Simulation summary

GGA-PBE gives H3AlO3 (P212121) an electron effective mass of 0.41 m_e. GGA-PBEsol predicts that InGaNAs (No. 156) (remark: doubtful: it includes the strain energy of another functional's geometry) has a formation energy of 0.2 eV/atom. PBEsol+D3 gives Sn2S3Se (No. 156) (-3.6% (0001) biaxial strain) (remark: doubtful: the gap is so narrow that the bands may be inverted) a hole mass (harmonic mean over directions) of 0.435 m_e. PBE+D3(BJ) gives Sc2Sb2Se3Te3 (No. 8) (remark: doubtful) an electron effective mass of 1.18 m_e. WC gives CsKAgInCl6 (No. 131) (remark: doubtful) a hole mass (harmonic mean over directions) of 0.648 m_e. optB88-vdW gives WMo2ReS8 (No. 156) (+1% (0001) biaxial strain) a magnetic moment of 0.0 μB/atom. GGA-PBEsol gives Co3Ni3PdZn (No. 99) (-0.5% (110) biaxial strain) a magnetic moment of 0.9 μB/atom. MACE-MPA-0 (machine-learned potential) gives hexagonal La2O3 (P-3m1) (-1.5% uniaxial strain along [1-100]) a volume of 16 Å³/atom. Measurements on unstrained La2O3 (Ia-3) find a volume of 18.62 Å³/atom (diffraction). DFT-LDA gives ScCu2InO4 (No. 12) (-4.5% equibiaxial strain in (010), other strain components zero) (remark: doubtful) a hole mass (harmonic mean over directions) of 2.057 m_e. HSE gives a sheet of Mn2AsPS6 a largest spin moment on one atom of 4.236 μB. r²SCAN predicts that TaNb2N3 (Pmn21) (-1.6% biaxial strain in the (001) plane) has a volume of 11 Å³/atom. GGA-PBEsol gives Fe7Co (No. 229) (+2.4% (001) biaxial strain) (remark: doubtful) an energy relative to the unstrained cell of 12.02 meV/atom.